First-principles data

[HISS] C10H24Cu2N4O8 [#2], under an applied pressure of 0.5 GPa (remark: not the ground state): net spin moment = 0.04 Bohr magnetons per atom
[DFT (r2SCAN)] BaCu2P2 [P4/nmm]: a-axis length = 4.299 Å, unit cell dimension c = 9.886 Å, density = 5.932 g/cm^3, avg. NN distance r_NN = 2.604 Å, minimum distance from Cu to its nearest neighbors = 2.401 Å, distance from copper to the furthest atom in its first coordination sphere = 2.640 Å
[PET-MAD-S 1.6+D3(BJ) (machine-learned potential)] wurtzite mercury telluride [#186], in the CdTe lattice (remark: without LO-TO splitting): maximum zone-center phonon frequency (no LO-TO splitting) = 147 1/cm [lab value: HgTe (zinc blende, F-43m): highest zone-centre phonon 116 cm⁻¹ (film, 1.5 K, resonant Raman scattering)]
[DFT (PBEsol)] La3Zn4Si2 [#189]: lowest ω_opt(Γ) (< 0 if imaginary) = 78.62 1/cm
[r²SCAN+D3(BJ)] CuAs2O6 [#2], [010] axis strained uniaxially by -0.8%: V/N = 13.4 A^3/atom
[LAK] wurtzite cadmium selenide, [0001]–[11-20] shear strain: +4.5%: harmonic average of the effective mass of holes over crystal directions = 0.332 mₑ, E_strain = 2.622 meV/atom, shear stress = 0.610 GPa [lab value: unstrained CdSe (P63mc): hole mass 0.6 m_e]
[hybrid DFT (HSE06)] Na2PtS2 [#71], [010] axis strained uniaxially by +1.6%: distance from platinum to the furthest atom in its first coordination sphere = 2.349 Å, avg. transverse strain ε_T = -0.239 %
[rev-vdW-DF2] ZrPt3Se6Te2 [#156]: DOS near E_F (about ±0.4 eV) = 0.331 states/eV per atom
[LAK] ordered Hg0.75Zn0.25S0.5Se0.5 [#156], [1-100] axis strained uniaxially by -0.5% (remark: doubtful: the gap is so narrow that the bands may be crossed or inverted): calculated smallest valence-to-conduction band gap at the same k-point = 0.062 eV
[SevenNet-l3i5 (machine-learned potential)] Zn7CuO8 [P4/mmm], -1% biaxial strain in the (110) plane: V/N = 10.0 A^3/atom
[PET-OMat-S (machine-learned potential)] Sc4PSeS2 [#74], Imma-type order, 62% pairs of dissimilar atoms: V/N = 18.8 A^3/atom
[DFT (r2SCAN)] CdHfO3 (cadmium hafnate) [#161], R3-type order, 100% pairs of dissimilar atoms: total-energy difference E − E(ordered R-3) = -6.971 meV/atom
[hybrid DFT (HSE06)] GdCuSTe [#166]: maximum atom-resolved spin moment = 6.870 μB
[PET-OMat-S (machine-learned potential)] CaAu4In2Sn [#166]: bulk modulus B = 60 GPa
[DFT-LDA] Ir6ZnAl5 [#65] (remark: doubtful: it includes the strain energy of another functional's geometry): ΔH_f = -0.88 eV/atom
[DFT (r2SCAN)] ordered Cd0.8Zn0.2S [#119]: harmonic average of the effective mass of holes over crystal directions = 0.371 mₑ, median optical transition energy = 6.290 eV
[SG4] Hf3Zr3CoSb2 [#189]: V/N = 20.3 A^3/atom
[WC] BaPdO3 [#194]: V/N = 14.6 A^3/atom
[DFT (r2SCAN)] In4SiC4 [#186]: bulk modulus B = 113 GPa
[DFT (PBEsol)] CuAu-I-type PtMn, [100] axis strained uniaxially by +0.75%: E_strain = 0.597 meV/atom, longitudinal stress in uniaxial tension (+) or compression (−) = 1.898 GPa
[EAM (force field)] Ni7Mg [Fm-3m], -1% biaxial strain in the (001) plane: V/N = 12.6 A^3/atom
[MACE-MPA-0 (machine-learned potential)] Mo2CrSi6 [#21]: ΔH_f = -0.43 eV/atom
[r²SCAN+rVV10] Zr2InN [#194], (0001) in-plane biaxial strain of +1.6%, no out-of-plane cell relaxation: calculated energy band gap = 0.00 eV
[DFT (PBEsol)] Ba2HfNbSe6 [#123]: V/N = 26.8 A^3/atom